crystal & symmetry & system & method & remark & result & observed \\
\hline
Na4WO5 & P-1 & - & r2SCAN & - & calculated band gap 3.88 eV & - \\
CdI2-type titanium ditelluride & - & - & r2SCAN+D4 & - & shear modulus 18 GPa; Young's modulus 45 GPa & - \\
Ga16Ge8SeS7 & I-4 & - & r2SCANh & - & calculated band gap with spin-orbit coupling 1.62 eV; density 4.69 g/cm³; energy above competing phases 9 meV/atom & - \\
Al3CoZr2 (11-23) surface & #166 & - & r2SCAN & - & surface energy 1.91 J/m2 & - \\
CdZn3S4 & P-43m & - & G₀W₀@r2SCAN, before the exciton & - & calculated band gap by G0W0, before the exciton 3.27 eV & - \\
ErVO4 & I41/a & interstitial H & derived from HSE06, and from the study of a defect (r2SCAN, against HSE06's band edges) & 4f levels left out & formation energy of H⁺ at hydrogen's donor level 1.28 eV & - \\
CaAl2Ge2 & I4/mmm & - & r2SCAN & - & formation energy -0.33 eV/atom & - \\
Mn4O9Ta2 & #165 & - & HSE06 & - & calculated least direct gap 4.05 eV & band gap = 3.5 eV (powder, UV-vis diffuse reflectance) \\